Calculated properties

| Compound | Symmetry | System | Theory | Remark | Result | experiment |
|---|---|---|---|---|---|---|
| Ba2SrV2O8 | R-3m | - | r2SCAN | - | crystallographic density D_x 4.97 g/cm^3; E_compound − E_competing phases 2 meV/atom; cohesive energy (E_coh) 6.06 eV per atom | - |
| alpha-YbH2 | - | - | PBE | - | E_form -0.6 eV per atom | formation enthalpy -182 kJ/mol |
| tetragonal rubidium cobalt fluoride (RbCoF4) | P4/mmm, no. 123 | - | r2SCAN+U | the crystal is unstable | decomposition energy per F2 released 3.34 eV per molecule | - |
| orthorhombic Gd-Ni-Zn-Ga compound GdNiZnGa3 | Cmcm, no. 63 | - | r2SCAN+rVV10 | - | maximum local magnetic moment 7.08 Bohr magnetons; J_s 0.00 T; absolute value of the spin polarization at E_F 0.0 %; energy of the lowest non-ferromagnetic order relative to the ferromagnetic state -11 meV per magnetic atom | - |
| CuInSe2 | P41212 | - | r2SCAN | - | atomic volume 26 Å³/atom | CuInSe2 (I-42d): volume 24.26 Å³/atom (diffraction) |
| Na2ZnWO5 | P4/nmm | - | r2SCAN | - | shear elastic modulus 29.2 GPa; tensile modulus 78 GPa | - |
| hexagonal chromium nickel arsenide (CrNiAs) | P-62m, no. 189 | without spin polarization | r2SCAN | - | E_form 0.0 eV per atom | - |
| KLuTi2O6 | R-3 | - | r2SCAN+U | - | crystallographic density D_x 5.16 g/cm^3; E_compound − E_competing phases 43 meV/atom | - |
| trigonal barium rhodium iridium nitride (Ba2RhIrN2) | P-3m1, no. 164 | - | HSE06 | - | bulk modulus K at the HSE06 level 68 GPa; modulus of rigidity from HSE06 28 GPa; E (HSE06) 74 GPa | - |
| trigonal LaZrN2Cl | P3m1, no. 156 | - | r2SCANh | - | atomic volume 19 Å³/atom | - |
| hexagonal Si | P6_122, no. 178 | - | LAK | - | crystallographic density D_x 2.12 g/cm^3; E_compound − E_competing phases 74 meV/atom | Si (α): density 2.33 g/cm³ (298 K) |
| trigonal sodium lithium manganese sulfide (NaLiMnS2) | P3m1, no. 156 | - | r2SCAN+rVV10 | - | calculated E_gap 2.4 eV | - |
| U2CuP3S | P4/nmm | - | r2SCAN | - | crystallographic density D_x 8.59 g/cm^3; E_compound − E_competing phases 8 meV/atom; cohesive energy (E_coh) 5.08 eV per atom; electronic DOS g(E_F) 0.48 per eV per atom | - |
| triclinic chromium vanadium molybdenum oxide (CrVMoO7) | P-1, no. 2 | - | r2SCAN+U | - | maximum local magnetic moment 2.34 Bohr magnetons; J_s 0.00 T; energy of the lowest non-ferromagnetic order relative to the ferromagnetic state -5 meV per magnetic atom | - |
| Hg2As3Br | C2/c | - | a fit to the RPA's screening (on r2SCAN's bands) | - | screening parameter μ 1.21 Å⁻¹ | - |
| triclinic lead iron osmium oxide (Pb2FeOsO6) | P-1, no. 2 | - | r2SCAN+U | - | crystallographic density D_x 10.09 g/cm^3; E_compound − E_competing phases 46 meV/atom | - |